Calculated properties

crystal & space group & case & experiment & method & remark & work function φ [eV] \\
\hline
potassium platinum fluoride (KPtF$_{6}$) & - & (11$\bar{2}$0)-oriented slab, ca. 7 Å thick, outermost fluorine exchanged for hydrogen & - & DFT (PBEsol) & - & 7.02 \\
ZnAl intermetallic & No. 129 & (1 0 0) surface plane, slab thickness = 12.7 Å & - & hybrid DFT (HSE06) & - & 4.00 \\
cobalt platinum nickel silicide (CoPtNi$_{2}$Si$_{5}$) & No. 156 & (11$\bar{2}$0) surface plane, slab thickness = 7.5 Å & - & r2SCAN+rVV10 & - & 4.92 \\
Zr$_{3}$Sn intermetallic & No. 221 & (1 1 1) surface plane, slab thickness = 7.6 Å & - & v2-sregTM & - & 4.13 \\
Zr$_{6}$CO$_{2}$ & - & (10$\bar{1}$0)-oriented slab, about 15 Å thick, orientation given in the ordered crystal's axes, with selenium in place of the outermost oxygen & - & hybrid DFT (HSE06) & - & 3.59 \\
sodium thallium oxide (NaTlO$_{2}$) & No. 141 & (0 0 1) surface plane, slab thickness = 9.4 Å & - & GAM & doubtful & 5.19 \\
Ni5Zn2As & I4/mmm & (100) surface, 9.0 Å film & - & DFT (PBEsol) & - & 4.74 \\
SrMgAu & Pnma & (001) surface, 17.8 Å film & - & hybrid DFT (HSE06) & - & 2.46 \\
PuSi & Pnma & (001) surface, 5.6 Å film & - & GAM & - & 3.42 \\
Ta5W3 & P4/mmm & (110) surface, 6.8 Å film & - & r2SCAN+SOC & - & 4.86 \\
AgBrCl & No. 8 & 2D form, 1 ML & - & DFT-LDA & doubtful & 6.38 \\
Ni$_{3}$GeSi(11$\bar{2}$0) surface & No. 187 & slab thickness = 5.7 Å & - & DFT (PBEsol) & - & 4.90 \\
Ta3TiC3Si & Cm & (010) surface, 7.6 Å film & - & HSE03 & - & 3.68 \\
Sc$_{4}$SiPS$_{2}$(1 0 0) surface & No. 119 & slab thickness = 10.5 Å & - & DFT (r2SCAN) & - & 3.64 \\
MnIr$_{2}$Ni$_{6}$ intermetallic & No. 2 & (0 0 1) surface plane, slab thickness = 16.2 Å & - & r2SCAN+rVV10 & not the ground state & 4.48 \\
palladium selenide (Pd$_{5}$Se$_{2}$) & No. 15 & (0 0 1) surface plane, slab thickness = 13.6 Å & - & r2SCAN+SOC & - & 4.98 \\
CaRuIrSi2 & I-4m2 & (100) surface, 4.1 Å film & - & DFT (PBEsol) & - & 4.29 \\
VSe2 & P-6m2 & sheet, 2 layers & VSe2 (P-3m1): work function = 5 eV (film, 1 layer, 300 K, synchrotron photoemission) & DFT-LDA & - & 5.79 \\
lutetium boride (LuB$_{12}$) & No. 225 & (0 0 1) surface plane, slab thickness = 11.1 Å & LuB12 (phase not stated): work function = 4.3 eV (compact sample, effective value at 1900 K, thermionic emission) & DFT-LDA & - & 5.58 \\
InAl4PSb4 & I-4 & (100) surface, 4.8 Å film & - & TASK & doubtful & 4.87 \\
Zr3Ti3Ge2Si & P-62m & (10-10) surface, 18.2 Å film & - & DFT (r2SCAN) & - & 3.51 \\
BaGa3Al & I4mm & (100) surface, 6.8 Å film & - & DFT (r2SCAN) & - & 3.63 \\
Pu$_{2}$Ni$_{2}$In intermetallic & No. 127 & (1 0 0) surface plane, slab thickness = 3.5 Å & - & PBEsol+SOC & not the ground state & 2.92 \\
copper niobium oxide (Cu$_{3}$Nb$_{2}$O$_{8}$) & No. 2 & (0 1 0) surface plane, slab thickness = 14.4 Å & - & DFT (PBEsol) & not the ground state; doubtful & 3.40 \\